## Ta₂CrN₃ in Immm, no. 71
SevenNet-l3i5 (machine-learned potential) results
volume: 10.2 Å³/atom

## MgZnSe₂ in R3m, no. 160
PET-OMat-S+D3(BJ) (machine-learned potential) results
volume: 24.3 Å³/atom

## HfZrNb₂W₂ in Pmma, no. 51
DFT-LDA results
volume: 18.2 Å³/atom

## W₂SSe₃ in P2₁/m, no. 11
GFN1-xTB (tight binding) results
volume: 18.4 Å³/atom

## In₃Ga₂Al₂As₇ in R3m, no. 160, (0001) in-plane biaxial strain of +1%
DFT (PBEsol) results
volume: 25.4 Å³/atom

## TiPt₂CoSi₄ in Pm, no. 6, uniaxial strain ε = -0.75% along [010]
MACE-MPA-0 (machine-learned potential) results
volume: 14.4 Å³/atom

## LiBGeO₄ in I4̄, no. 82, (001) in-plane biaxial strain of +2.4%
SevenNet-0 (machine-learned potential) results
volume: 10.6 Å³/atom
experimental value: unstrained LiBGeO4 (I-4): volume 9.99 Å³/atom (diffraction)

## SiSn in Cm
DFT (PBEsol) results
volume: 26.6 Å³/atom

## PbSiAs2 in R3m, at 4.5 GPa
rev-vdW-DF2 results
remark: doubtful: the cell's symmetry or starting geometry may have kept it from a lower structure
volume: 25.1 Å³/atom

## Pt₃Bi₂Se₂ in I2₁3, no. 199
DFT (PBE) results
volume: 23.3 Å³/atom

## CsCl-type SiRu in Pm3̄m, no. 221
MACE-MPA-0 (machine-learned potential) results
volume: 12.6 Å³/atom

## Ni4Si3Ge in Pm, -0.75% biaxial strain in the (010) plane
DFT (PBE) results
volume: 12.5 Å³/atom